Calculated properties

Compound, Space group, Case, lab value, Functional, Remark, Result
La-Al-Pb compound La2Al3Pb, #25, -, -, PBEsol, -, minimum optical phonon frequency ω_min at the Γ point (imaginary modes negative) 19.95 cm⁻¹
KLaRu2O6, P4/mmm, -, -, MACE-MPA-0 (machine-learned potential), -, bulk modulus B_0 173 GPa
ordered Ba1.5Sr0.5ZrO4, #38, +3% axial strain in the [001] direction, -, r2SCAN, doubtful, electron effective mass m* 0.55 m₀
cubic SrRuO3, Pm-3m, -, SrRuO3 (Pnma): volume 12.08 Å³/atom (diffraction), PBEsol, -, atomic volume 12 A^3/atom
magnesium nickel oxide MgNi3O4, #166, +2.4% (11-20) biaxial strain, -, PBEsol, -, atomic volume 9 A^3/atom
SnPbSTe, #12, -0.5% axial strain in the [010] direction, -, PBE, -, atomic volume 30 A^3/atom
cubic TiBaO3, -, -, "TiBaO3 (P4mm): highest zone-centre phonon 515 cm⁻¹ (single crystal, Raman)", PBEsol, without LO-TO splitting, ω_max(Γ) 467 cm⁻¹
scandium bismuth iron oxide ScBi2FeO6, #146, +1.5% axial strain in the [0001] direction, -, PBE, not the ground state, magnetic moment per atom 0.5 μB per atom
γ-Si3N4, Fd-3m, -, -, PBE+D4, doubtful, harmonic average of the effective mass of holes over crystal directions 0.774 m₀
ordered SnS1.5Se0.5, -, "isolated sheet, +3% in-plane biaxial strain", -, PBEsol, -, E_strain 17.81 meV/atom; average in-plane stress (tensile positive) 2.304 N/m
yttrium scandium aluminum oxide YScAl2O6, #14, -, -, PBEsol, -, atomic volume 11 A^3/atom
HfW2N3, P2/m, at 5 GPa, -, r2SCAN, -, calculated band gap 0.0 eV